Simulation summary

lithium manganate [Pnma] by r²SCAN+U → formation energy -2.02 eV/atom [lab value: LiMn2O4 (Fd-3m): formation enthalpy = -1381 kJ/mol (298 K)]
RuO(NO3)2 [P21/c] by r²SCAN+rVV10 → formation energy -0.53 eV/atom